Calculated properties

DFT (PBE) run on AgGaO2 [P3m1], (11-20) surface, 4.8 Å film (remark: doubtful: the cells may differ in a second way, such as a distortion that only some of them made, so their differences needn't come from the stated change) finished: surface energy σ = 0.16 J/m2
DFT (PBE) run on Sn2In [#4] finished: calculated energy band gap = 0.00 eV
DFT (PBEsol) run on VTiMo2N4 [P-3m1], O substituting for N (next to 3 Mo and 3 V), 25% O finished: N(E) within ~0.4 eV of EF = 0.545 states/eV per atom
DFT (PBEsol) run on rock-salt zinc oxide [#225] finished: calculated energy band gap = 0.89 eV [observed: ZnO (phase not stated): band gap 3.35 eV (bulk literature value)]
DFT (PBEsol) run on AlSb [F-43m], Ga substituting for Al, 1 in 16 finished: cell parameter a = 6.165 angstrom, ⟨dNN⟩ (dopant site, 4-fold coordination) = 2.655 angstrom, ΔV/V (per-atom volumes) = -0.158 %
DFT (PBE) run on copper finished: mean atomic volume = 12.0 Å³/atom [observed: volume 11.58 Å³/atom (diffraction)]
HSE06@PBE run on (11-20) GeSi3 surface [#160], H-passivated thin film, t = 5.8 Å finished: calculated Eg (direct) = 2.141 eV
PET-MAD-S 1.6 (machine-learned potential) run on (100) NiPtGe2 surface [#31], thickness t = 5.4 Å finished: surface energy σ = 1.36 J/m2